DFT results

compound; symmetry; system; theory; remark; result; experiment
SnIBr; Pnma; -; HSE06; -; calculated smallest valence-to-conduction band separation at the same k-point 3.07 eV; -
Sr2PbCu2O5; Cm; -; r2SCAN; -; calculated band gap 0.7 eV; -
Cr₃FeS₆; R3; -; PBEsol; -; "crystallographic density Dx 4.10 g cm⁻³; electronic density of states at the Fermi level N(EF) 0.18 per eV per atom"; -
Co₆HfCeB₄; P6/mmm; no spin; r2SCAN; -; bulk modulus B 232 GPa; -
Sn₅Pt₅Zr₂Th₃; P3m1; -; r2SCAN; -; cell volume per atom 24 Å3/atom; -
Zr2Mo3B14; P-6m2; -; r2SCAN; -; "crystallographic density Dx 6.03 g cm⁻³; E_compound − E_competing phases 51 meV/atom; crystal binding energy relative to isolated atoms 6.55 eV/atom; electronic density of states at the Fermi level N(EF) 0.20 per eV per atom"; -
PSBr₇; C2/m; -; r2SCAN+D4; -; E_form -0.2 eV/atom; -
Mn₂YLaO₆; R3; -; r2SCAN; -; cell volume per atom 12 Å3/atom; -
Fe₂V₃Ge₃B; P6₃/mcm; -; PBEsol; the magnetic order is undecided; "maximum magnetic moment on an individual atom 1.66 Bohr magnetons; magnetisation μ0M 0.00 T; absolute spin polarisation at the Fermi level 0.0 %; energy gain of the FM state over the most stable alternative spin configuration -3 meV per magnetic atom"; -
U₂BC₂; I4/mmm; -; r2SCAN; -; exothermicity of the reaction with ice 3.14 eV per molecule; -
Ti₃CuS₆; P-3m1; -; r2SCAN; -; "crystallographic density Dx 3.66 g cm⁻³; E_compound − E_competing phases 73 meV/atom; crystal binding energy relative to isolated atoms 4.89 eV/atom; electronic density of states at the Fermi level N(EF) 0.41 per eV per atom"; -
W₂La₃N₇; I4/mmm; -; r2SCAN; -; cell volume per atom 14 Å3/atom; -
CuBr₂; P2₁/c; -; r2SCAN+rVV10; -; "crystallographic density Dx 5.13 g cm⁻³; crystal binding energy relative to isolated atoms 2.74 eV/atom"; "CuBr2 (C2/m): cohesive energy 2.443 eV per atom (298 K); CuBr2 (phase not stated): density 4.71 g/cm³ (monoclinic crystals)"
MnO₂H; P2₁2₁2₁; -; r2SCAN+U; -; cell volume per atom 8 Å3/atom; MnO2H (Pnma): volume 8.72 Å³/atom (diffraction)
SrSiTeO₆; P6₃22; -; r2SCAN; -; E_form -2.3 eV/atom; -
NaH₂PO₄·H₂O; Pna2₁; -; r2SCAN; -; net magnetic moment μ 0.0 μ_B/atom; -
Mn₅Cs₉F₂₄; Pmmm; -; r2SCAN+U; the magnetic order is undecided; "maximum magnetic moment on an individual atom 3.35 Bohr magnetons; magnetisation μ0M 0.06 T; energy gain of the FM state over the most stable alternative spin configuration -9 meV per magnetic atom"; -
W₂Ni₃Li₄O₁₁; P1; -; r2SCAN+U; the magnetic order is undecided; net magnetic moment μ 0.1 μ_B/atom; -
LiMgGeSe3; P-31m; -; HSEsol; -; calculated band gap 2.6 eV; -
Li9Fe5O14; C2; -; r2SCAN+U; -; "maximum magnetic moment on an individual atom 3.97 Bohr magnetons; magnetisation μ0M 0.00 T; energy gain of the FM state over the most stable alternative spin configuration -6 meV per magnetic atom"; -
Li2RhGa2; R-3m; -; r2SCAN; -; net magnetic moment μ 0.0 μ_B/atom; -
AuRbBr₄; C2/c; -; HSE06; -; calculated band gap 2.4 eV; -
LaC8; Fddd; -; r2SCAN; -; E_form -0.1 eV/atom; -
defect chalcopyrite Al₂HgSe₄; -; -; PBE; -; net magnetic moment μ 0.0 μ_B/atom; -